Formula  Symmetry  Method  Result  measured
brookite TiO2  Pbca  r2SCAN meta-GGA  atomic volume 11 Å³ per atom  volume 10.72 Å³/atom (diffraction)
HfZrTi₂N₄  No. 123  DFT-LDA  DOS near EF (about ±0.4 eV) 0.434 states/eV per atom  -